At the PBE+D3(BJ) level, ReWS3Te in P3m1 shows a net magnetic moment μ of 0.05 μB per atom. At the SCAN level, WV3O8 in C2/m shows a net magnetic moment μ of 0.42 μB per atom. At the HSEsol level, CsCrP2Se7 in C2 (at 1.5 GPa) shows a net magnetic moment μ of 0.27 μB per atom. At the DFT-PBEsol level, the barium iron niobium oxide Ba2FeNbO6 in P4/mmm (+2% equibiaxial strain in (001)) shows a net magnetic moment μ of 0.40 μB per atom. Experimentally, Y3Ni13B2 (phase not stated) at ambient pressure has a saturation moment per atom of 0.0139 μB (5 K, in 5 T, weak ferromagnetism). At the DFT-PBE level, Y3Ni13B2 in P6/mmm (at 4.5 GPa) shows a net magnetic moment μ of 0.00 μB per atom. According to DFT-PBEsol, CoGa2 intermetallic in P4/mmm (keeping the AgGa2 lattice) has a net magnetic moment μ of 0.05 μB per atom. According to r2SCAN+rVV10, the gadolinium oxide Gd2O3 in P-3m1 (keeping the La2O3 lattice) has a net magnetic moment μ of 2.80 μB per atom. Experimentally, Fe2NiSi (inverse Heusler, Hg2CuTi type, F-43m) at ambient pressure has a saturation moment per atom of 1.025 μB (SQUID magnetometry). According to DFT-PBE, Fe2NiSi in F-43m (at 15 GPa) has a net magnetic moment μ of 1.11 μB per atom. At the PW91 level, an isolated sheet of VSSe shows a net magnetic moment μ of 0.19 μB per atom. According to PBE+U, Ni4SnO8 in R-3m has a net magnetic moment μ of 0.31 μB per atom. According to r2SCAN+rVV10, LuVO3 in Imma has a net magnetic moment μ of 0.40 μB per atom. According to DFT (LDA), the vanadium manganese silicide V2MnSi in Fm-3m has a net magnetic moment μ of 0.06 μB per atom. According to DFT-PBEsol, Gd2AuSn4 in P-4m2 has a net magnetic moment μ of 2.00 μB per atom. At the DFT-PBE level, the sodium lithium manganese oxide NaLiMn2O4 in P2 (uniaxial strain ε = -3% along [001]) shows a net magnetic moment μ of 0.00 μB per atom. At the PBE+U level, RbSi3VO9 in P-6c2 shows a net magnetic moment μ of 0.00 μB per atom. At the DFT-PBEsol level, Ru3Co3Ni intermetallic in R3m (uniaxial strain ε = +1.5% along [0001]) shows a net magnetic moment μ of 0.67 μB per atom.